compound & space group & case & theory & remark & result & expt. \\
\hline
WNb$_{2}$Ta$_{2}$C$_{5}$ & R$\bar{3}$m & biaxial ε$_{∥}$ = -2%, (0001) plane & r2SCAN & doubtful: the k-mesh, or the interpolation on it, may be too coarse & average DOS within approximately ±0.2 eV of the Fermi level 0.342 states/eV per atom & - \\
PbGe$_{7}$ & Pmm2 & - & PET-MAD-S 1.6 (machine-learned potential) & - & lowest optical-branch frequency at the BZ center (negative for an imaginary mode) 44.06 cm⁻¹ & - \\
SnZrSe2Te2 & - & sheet & PBE & doubtful & average DOS within approximately ±0.2 eV of the Fermi level 0.203 states/eV per atom & - \\
WB4 & Immm & -1.5% biaxial strain in the (001) plane & PBEsol & - & lowest optical-branch frequency at the BZ center (negative for an imaginary mode) 343.1 cm⁻¹ & - \\
FeAgO$_{2}$ & Cmcm & +2% [100] uniaxial strain & r2SCAN+rVV10 & - & calculated VBM–CBM gap 1.0 eV & unstrained FeAgO2 (3-layer polytype, R-3m): optical gap = 1.82 eV (powder, diffuse reflectance) \\
ordered Sn$_{0.25}$Si$_{0.75}$C & P3m1 & biaxial ε$_{∥}$ = +2%, (0001) plane & HSE06@PBE & - & calculated min. direct gap 3.576 eV & - \\
VAlAs$_{2}$I$_{2}$ & Cm & -4.5% [010] uniaxial strain, lateral dimensions fixed & LDA & - & magnetization M 0.0 μB/atom & - \\
SnTiS$_{4}$ & P$\bar{3}$m1 & in the HfSnS$_{4}$ lattice & LDA & - & calculated VBM–CBM gap 0.4 eV & - \\